Simulation summary

Ti₃Co₅B₂ [No. 127] was studied in r2SCAN meta-GGA, where its heat of formation equals -0.48 eV per atom.
Rh₂Si [No. 62] was studied in r2SCAN meta-GGA, where its magnetization M equals 0.00 μB/atom.
Within r2SCAN meta-GGA, HfPdGe [No. 11] is found to have a crystal density of 11.80 g cm⁻³, an energy relative to competing phases of -124 meV/atom, an E_coh per atom of 5.64 eV per atom and a density of states at the Fermi energy of 0.21 per eV per atom.
Within r2SCAN meta-GGA, Y₂Ir₅B₄ [No. 65] is found to have a heat of formation of -0.60 eV per atom.
Na₂Ga₂As₂O [No. 187] was studied in r2SCAN meta-GGA, where its heat of formation equals -0.95 eV per atom.
Within HSEsol, RbLiZn₃S₄ [No. 119] is found to have a computed smallest direct gap of 2.83 eV and a crystal density of 3.72 g cm⁻³.
RbF·H₂O [No. 62] was studied in G0W0 with spin-orbit coupling, where its computed bandgap energy equals 9.98 eV.
Experiment gives RhBi (P63/mmc) a volume of 20.55 Å³/atom (diffraction). Within r2SCAN meta-GGA, NiAs-type RhBi [P63/mmc] is found to have a volume per atom of 21.0 Å3/atom.
When CdGa2S4 (I-4) is measured, the band gap is 3.44 eV (single crystal, photoelectric measurements). defect chalcopyrite cadmium thiogallate was studied in DD-RSH-CAM with spin-orbit coupling, where its computed bandgap energy equals 3.89 eV.
Within r²SCAN+rVV10, LiInTeSe [No. 24] is found to have a modulus of elasticity in shear of 13 GPa and a Young's modulus of elasticity of 35 GPa.
Within r2SCAN meta-GGA, BaCuGaH₆ [No. 156] is found to have a magnetization M of 0.00 μB/atom.
CrRh2VO6 [P21] was studied in r²SCAN+U, where its crystal density equals 6.79 g cm⁻³ and its energy relative to competing phases equals 56 meV/atom.
Mg6MnO8 [Fm-3m] was studied in r2SCAN meta-GGA, where its largest local moment equals 2.54 μ_B, its magnetization equals 0.00 T and its E(lowest non-FM order) − E(FM) equals -2 meV per magnetic atom.
Within DFT (PBE), Y3FeC [Cmcm] is found to have a largest local moment of 2.01 μ_B, a magnetization of 0.00 T, an absolute spin polarisation at the Fermi level of 0.0 % and an E(lowest non-FM order) − E(FM) of -23 meV per magnetic atom.
Within r²SCAN+rVV10, Cd₃GaSb₃ [No. 14] is found to have a heat of formation of -0.05 eV per atom.
Within DFT (PBE), Li₂PdO₂ [No. 71] is found to have a heat of formation of -1.36 eV per atom.
Within r²SCAN+U, SnMo₂F₈ [No. 8] is found to have a magnetization M of 0.00 μB/atom.
Within DFT (PBE), SrNb₂O₄ [No. 26] is found to have a magnetization M of 0.00 μB/atom.
yttrium hafnate (Y₂Hf₂O₇) [No. 40] was studied in r2SCAN meta-GGA, where its crystal density equals 7.59 g cm⁻³, its energy relative to competing phases equals 34 meV/atom and its E_coh per atom equals 7.55 eV per atom.
Hf₂Co₃NiSi₄ [No. 115] (spin polarisation off) was studied in r2SCAN meta-GGA, where its modulus of elasticity in shear equals 108 GPa and its Young's modulus of elasticity equals 275 GPa.
Hf₅Sn₂Te₄S₈ [No. 12] was studied in r²SCAN+rVV10, where its heat of formation equals -1.31 eV per atom.
P₂O₂Cl₂F₂ [No. 11] was studied in r²SCAN+D4, where its magnetization M equals 0.00 μB/atom.
Within r2SCAN meta-GGA, LiNbCo2 [Fm-3m] is found to have a crystal density of 7.11 g cm⁻³, an energy relative to competing phases of 127 meV/atom, an E_coh per atom of 4.30 eV per atom and a density of states at the Fermi energy of 0.34 per eV per atom.
Within r²SCAN+rVV10, Cs₂NaCeI₆ [No. 225] is found to have a crystal density of 4.25 g cm⁻³, an energy relative to competing phases of 21 meV/atom and an E_coh per atom of 3.25 eV per atom.
Within r2SCAN meta-GGA, TlGdMg2O5 [Cmcm] is found to have a crystal density of 7.56 g cm⁻³, an energy relative to competing phases of 88 meV/atom and an E_coh per atom of 5.12 eV per atom.
Experimentally, RbF (Fm-3m) has a density of 3.8665 g/cm³ (NaCl structure) and a cohesive energy of 717 kJ/mol (heats of formation). rock-salt rubidium fluoride was studied in r2SCAN meta-GGA, where its crystal density equals 3.88 g cm⁻³, its energy relative to competing phases equals -1401 meV/atom and its E_coh per atom equals 3.68 eV per atom.
Within r2SCAN meta-GGA, Cs₂RbSrBr₅ [No. 11] is found to have a computed bandgap energy of 4.62 eV.
Rb₂Ba₂BiI₃ [No. 166] was studied in an optimally tuned hybrid (PBE-based), where its optimally tuned short-range exact-exchange fraction equals 32.4 % and its spread Ω of the Wannier function used in the optimal tuning equals 6.64 Å².
BaBeSi2Te6 [P1] was studied in DFT (PBEsol), where its computed bandgap energy equals 1.12 eV.
Within HSE06 hybrid DFT, Li₂Ga₂O(BO₃)₂ [No. 11] is found to have a heat of formation of -2.28 eV per atom.
In experiments on PtO2 (P-3m1), the density is 10.2 g/cm³. alpha-PtO2 [P-3m1] was studied in HSE06+D3, where its computed smallest direct gap equals 3.75 eV, its crystal density equals 11.12 g cm⁻³ and its energy relative to competing phases equals 84 meV/atom.
Pb(AsF₆)F [No. 12] was studied in r²SCAN+rVV10, where its crystal density equals 5.35 g cm⁻³, its energy relative to competing phases equals 79 meV/atom and its E_coh per atom equals 3.79 eV per atom.